{"compound": "YGa3Te4", "space_group": "I422", "method": "DFT-PBEsol", "calculated E_gap [eV]": 0.0}
{"compound": "β-brass (CuZn)", "space_group": "#221", "system": "-2.4% (110) biaxial strain", "method": "DFT-PBE", "volume [Å3/atom]": 13, "measured": "unstrained CuZn (Pm-3m): volume 12.77 Å³/atom (diffraction)"}
{"compound": "ordered Sn₀.₁₂₅Si₀.₃₇₅Ge₀.₅", "space_group": "#38", "system": "under uniaxial strain of +2.4% in the [010] direction, other dimensions fixed", "method": "DFT-PBEsol", "nearest-neighbor distance averaged over all atoms [Å]": 2.450, "shortest Ge–neighbor distance in the first coordination shell [Å]": 2.411, "longest center-to-vertex distance in the Ge coordination polyhedron [Å]": 2.607}
{"compound": "La₂Mn₂O₃Se₂", "space_group": "#139", "system": "under uniaxial strain of -2% in the [100] direction", "method": "DFT (r2SCAN)", "magnetic moment [μ_B/atom]": 0.0}
{"compound": "Al₃IrMn₃Sn", "space_group": "#187", "system": "-2.4% (0001) biaxial strain", "method": "DFT (r2SCAN)", "remark": "doubtful", "near-Fermi-level density of states (DOS, window half-width ≈ 0.2 eV) [states/eV per atom]": 0.762, "spin polarization P close to the Fermi level [%]": -48.05}
{"compound": "ordered Sn₀.₅Ge₀.₅Si₂N₄", "space_group": "#6", "system": "+3% (001) biaxial strain", "method": "GFN1-xTB (tight binding)", "strain energy [meV/atom]": 16.81, "mean in-plane stress σ_∥ (positive = tensile) [GPa]": 7.489}
{"compound": "BeTe", "space_group": "#216", "method": "DFT-PBE", "volumetric mass density [g/cm^3]": 4.982, "nearest-neighbor distance averaged over all atoms [Å]": 2.455, "a-axis length [Å]": 5.669, "mean bond length between the Be site and its 4 nearest neighbours [Å]": 2.455, "measured": "density 5.09 g/cm³, a = 5.626 Å (sphalerite, 298 K)"}
{"compound": "AuBiIn₂", "space_group": "#216", "method": "DFT-PBE", "volume [Å3/atom]": 26}
{"compound": "NbO₆Sr₂Ti", "space_group": "#123", "method": "LAK", "near-Fermi-level density of states (DOS, window half-width ≈ 0.2 eV) [states/eV per atom]": 0.188}
{"compound": "Co2Pt3PdNi2", "space_group": "Pmm2", "system": "-3% biaxial strain in the (100) plane, other dimensions held", "method": "MACE-MPA-0 (machine-learned potential)", "strain energy [meV/atom]": 40.67, "mean in-plane stress σ_∥ (positive = tensile) [GPa]": -17.46}
{"compound": "NiTe", "space_group": "#194", "system": "same cell size and shape as CrTe", "method": "PET-OMat-S (machine-learned potential)", "lowest ω_opt(Γ) (< 0 if imaginary) [cm⁻¹]": -40.41}
{"compound": "O₄SiTi", "space_group": "#31", "method": "DFT-PBEsol", "v_t (polycrystal) [km s⁻¹]": 5.897, "Debye temperature Θ_D from the average sound velocity [K]": 933.8}